DFT results

At the HSE06 level, RhSbS (Pmn21) (-1.5% uniaxial strain along [100]) (remark: doubtful) shows a calculated lowest direct bandgap of 1.523 eV. According to HSE06, Si3GeC6 (Cm, no. 8) has a calculated lowest direct bandgap of 1.913 eV and a median photon energy of the optical transitions of 8.030 eV. According to PBEsol, CsRbH2 (P4/mmm) (+1.2% biaxial strain in the (110) plane) has a calculated lowest direct bandgap of 2.688 eV. According to HSE06, RbLiPbF6 (P312, no. 149) has a calculated lowest direct bandgap of 5.808 eV. At the M08-SO level, In5GaAs3Sb3 (Pmm2) (-0.75% biaxial strain in the (100) plane) shows a calculated lowest direct bandgap of 0.818 eV. According to HSE06, MnZrO3 (R3c, no. 161) (+1.5% (0001) biaxial strain, out-of-plane dimension fixed) has a calculated lowest direct bandgap of 4.575 eV and a largest single-site spin moment (m_max) of 4.546 μ_B. According to optPBE-vdW, AgSc3As2Te2 (P-4m2) (on the lattice of AgIn3As2Te2) has a calculated lowest direct bandgap of 1.127 eV. At the HSE06+D3 level, C10H6Te2 (P-1, no. 2) (at a pressure of 0.5 GPa) shows a calculated lowest direct bandgap of 2.809 eV. When Ag2Se (P212121) is measured, the band gap is 0.08 eV (293 K). According to HSE06, Ag2Se (Pn-3m) has a calculated lowest direct bandgap of 2.419 eV, a GH of 1.16 GPa, a VRH Young's modulus of 3.44 GPa, an elastic stiffness coefficient c11 of 36.93 GPa, an elastic stiffness coefficient c12 of 35.32 GPa and an elastic stiffness coefficient c44 of 1.48 GPa. According to PBEsol, Ba4Zr3TiO12 (P4/mmm, no. 123) has a calculated lowest direct bandgap of 2.014 eV. At the HSE06 level, Cd2GeSiN4 (I-42m, no. 121) (-1.5% equibiaxial strain in (001)) shows a calculated lowest direct bandgap of 1.976 eV. According to TM, C18H10I2O2S2 (P21/c) has a calculated lowest direct bandgap of 1.277 eV. According to PBEsol, Zn3Si2GeP6 (C2) has a calculated lowest direct bandgap of 0.629 eV. At the HSE06 level, MgPbHg6Se8 (Pm, no. 6) (lattice parameters set to CdPbHg6Se8 values) shows a calculated lowest direct bandgap of 1.183 eV and a median photon energy of the optical transitions of 4.163 eV. At the B1WC level, GaAlSe2 (P-6m2, no. 187) shows a calculated lowest direct bandgap of 2.246 eV. At the r2SCAN level, Ag3AuCd2Ge2S4Se4 (C2) shows a calculated lowest direct bandgap of 0.832 eV. At the HSE06 level, Ti2N2O (C2/m, no. 12) (lattice parameters set to Zr2N2O values) shows a calculated lowest direct bandgap of 2.182 eV. At the HSE06 level, CaLi4As2 (R-3m, no. 166) shows a calculated lowest direct bandgap of 2.465 eV and an orientationally averaged effective hole mass (harmonic average) of 0.340 m₀. According to HSE06+D3, C6H4INO (P21, no. 4) has a calculated lowest direct bandgap of 2.503 eV. According to HSE06@PBE, W3MoSe6Te2 (Pmm2, no. 25) (+6.75% shear deformation between [010] and [001]) has a calculated lowest direct bandgap of 1.326 eV. According to M08-SO, Ga2Al3BAs6 (Cm, no. 8) has a calculated lowest direct bandgap of 3.311 eV. At the HSE06 level, Mg2SnO4 (P-3m1, no. 164) shows a calculated lowest direct bandgap of 3.645 eV. At the GW (G₀W₀@r²SCAN) level, InGa6As7 (R3m, no. 160) (-2.4% equibiaxial strain in (0001)) shows a calculated lowest direct bandgap of 1.167 eV. Experimentally, unstrained CdTiO3 (Pnma) has a band gap of 2.8 eV (powder, diffuse reflectance). According to GW (G₀W₀@PBE), orthorhombic CdTiO3 (Pnma, no. 62) (-1.6% strain applied along the [001] axis) has a calculated lowest direct bandgap of 3.662 eV and a median photon energy of the optical transitions of 6.913 eV. According to PBEsol+D3(BJ), Au2HPSe4 (P1, no. 1) has a calculated lowest direct bandgap of 1.358 eV. At the HSE06 level, MgAu2SiS2Se2 (C2, no. 5) (remark: doubtful: it relaxed to a cell whose proportions differ from the given one's by over 8%) shows a calculated lowest direct bandgap of 3.336 eV and an orientationally averaged effective hole mass (harmonic average) of 0.643 m₀. According to HSE06, Zn3ScInSe6 (R3, no. 146) has a calculated lowest direct bandgap of 2.412 eV and an orientationally averaged effective hole mass (harmonic average) of 0.675 m₀. At the HSE03 level, half-Heusler TiPtSn shows a calculated lowest direct bandgap of 2.023 eV. At the TASK level, Ga4NPAs2 (P-4m2, no. 115) shows a calculated lowest direct bandgap of 0.876 eV. According to M08-HX, In2Al3AsP4 (R3m, no. 160) (+1.6% equibiaxial strain in (0001)) has a calculated lowest direct bandgap of 4.180 eV. According to DD-RSH-CAM, PtSCl2 (P-1, no. 2) (+2.4% equibiaxial strain in (100)) has a calculated lowest direct bandgap of 3.580 eV. In experiments on Ga3AlN4 (alloy, P63mc), the band gap is 3.95 eV (film, 106 nm, 300 K, spectroscopic ellipsometry). According to PBEsol, Ga3AlN4 (P3m1, no. 156) (+1.6% strain applied along the [0001] axis) has a calculated lowest direct bandgap of 2.124 eV.